Simulation summary

compound  space group  case  theory  result  expt.
NaAg$_2$AlF$_6$  Fm$\bar{3}$m  -  PBE  formation energy -2.3 eV atom⁻¹  -
Cs$_2$PbPdBr$_6$  Fm$\bar{3}$m  -  r²SCAN+rVV10  highest magnetic moment on any atom 0.94 μB; net magnetization 0.00 T  -
ReBe$_{22}$  Fd$\bar{3}$m  -  r2SCAN  magnetic moment per atom 0.0 μB per atom  -
hafnium nitride bromide  Pmmn  -  HSE06  calculated energy band gap 3.2 eV  -
MoWCaO7  P1, no. 1  -  r2SCAN  formation energy -2.5 eV atom⁻¹  -
ThIrSb  F$\bar{4}$3m  -  r2SCAN  crystallographic density D$_x$ 11.86 g/cm3; cohesive energy per atom 6.26 eV atom⁻¹  -
RbInSn$_2$Br$_6$  Pmc2$_1$  -  r²SCAN+rVV10  crystallographic density D$_x$ 4.40 g/cm3; E$_{hull}$ (compound itself excluded from the hull) 40 meV per atom; cohesive energy per atom 2.97 eV atom⁻¹  -
CoSbS  R3m  -  r2SCAN  crystallographic density D$_x$ 6.24 g/cm3; cohesive energy per atom 3.55 eV atom⁻¹; electronic density of states at the Fermi level N(E$_F$) 0.115 per eV per atom  CoSbS (pararammelsbergite type, Pbca): density = 6.97 g/cm³ (298 K, ordered, X-ray density)
Pt$_2$Ag$_2$Au$_5$In$_3$  P4/mmm  -  r2SCAN  crystallographic density D$_x$ 15.05 g/cm3; E$_{hull}$ (compound itself excluded from the hull) 74 meV per atom; cohesive energy per atom 3.67 eV atom⁻¹; electronic density of states at the Fermi level N(E$_F$) 0.22 per eV per atom  -
MnTe  F-43m  -  r²SCAN+rVV10  formation energy -0.5 eV atom⁻¹  MnTe (P63/mmc): formation enthalpy = -108.7 kJ/mol (powder, 298 K, EMF with liquid electrolyte)
PbMo$_2$O$_7$  Cmc2$_1$  -  r2SCAN  calculated energy band gap 1.3 eV  -
Sr$_6$MgPdHg$_2$  Immm  -  r2SCAN  formation energy -0.3 eV atom⁻¹  -
KLiMn2O4  Pmn21  -  r²SCAN+U+rVV10  energy of the lowest non-ferromagnetic order relative to the ferromagnetic state -64 meV per magnetic atom  -
GdMgZn  P-62m  -  PBE  average volume per atom 23 Å3/atom  -
delafossite CuCoO$_2$  R$\bar{3}$m  -  r²SCAN+U  crystallographic density D$_x$ 6.54 g/cm3; E$_{hull}$ (compound itself excluded from the hull) -11 meV per atom  -
Na$_2$Cu$_2$TeO$_6$  C2/m  -  PBE  magnetic moment per atom 0.0 μB per atom  -
Cs3NiO2(TeO3)  P-1  -  r2SCAN  magnetic moment per atom 0.1 μB per atom  -
potassium hexachloroplumbate  Fm$\bar{3}$m  -  r²SCAN+rVV10  formation energy -1.6 eV atom⁻¹  -
cesium metaphosphate  C222$_1$  -  DD-r²SCANH with spin-orbit coupling  calculated energy band gap 9.5 eV  -
orthorhombic NaClO4  Cmcm  -  r2SCAN  crystallographic density D$_x$ 2.57 g/cm3; E$_{hull}$ (compound itself excluded from the hull) 66 meV per atom; cohesive energy per atom 2.94 eV atom⁻¹  density = 2.5 g/cm³ (orthorhombic, single crystal), cohesive energy = 2.818 eV per atom
RbCd(CO$_3$)F  P$\bar{6}$c2  -  r2SCAN  average volume per atom 15 Å3/atom  volume = 15.23 Å³/atom (293 K, diffraction)
Fe$_3$GaAs  P$\bar{6}$m2  -  PBE  average volume per atom 14 Å3/atom  -
La$_3$RuIn  Pm$\bar{3}$m  -  r2SCAN  crystallographic density D$_x$ 6.46 g/cm3; cohesive energy per atom 4.52 eV atom⁻¹; electronic density of states at the Fermi level N(E$_F$) 0.88 per eV per atom  -
alpha-PbF2  Pnma  gap: HSE06, wavelength: 589, thickness: 500  HSE06, changed by as much as spin-orbit coupling changes PBE's  calculated E$_g$^SOC 5.21 eV  PbF2 (phase not stated): band gap = 5.8 eV (300 K)
LiYGe  Pnma  spin polarisation off  HSE06  average volume per atom 20 Å3/atom  -
KNa$_2$MnF$_6$  P$\bar{1}$  -  r²SCAN+U  highest magnetic moment on any atom 3.30 μB; net magnetization 0.00 T  -
perovskite MnVO$_3$  Pnma  -  r²SCAN+U  formation energy -2.3 eV atom⁻¹  -
U$_2$BN$_2$  Cmcm  -  r2SCAN  crystallographic density D$_x$ 13.09 g/cm3; E$_{hull}$ (compound itself excluded from the hull) 17 meV per atom; cohesive energy per atom 6.66 eV atom⁻¹; electronic density of states at the Fermi level N(E$_F$) 0.49 per eV per atom  -
BaMgSi  Cmc2$_1$  -  HSE06  calculated smallest direct gap 0.58 eV  -
KMnO2  C2/m  -  r²SCAN+U  formation energy -1.9 eV atom⁻¹  -
CsTlF$_3$  R$\bar{3}$  -  r²SCAN+rVV10  average volume per atom 21 Å3/atom  -
cesium hydride  P6/mmm  -  HSE06  calculated smallest direct gap 1.77 eV  CsH (Fm-3m): band gap = 4.4 eV (at zero pressure)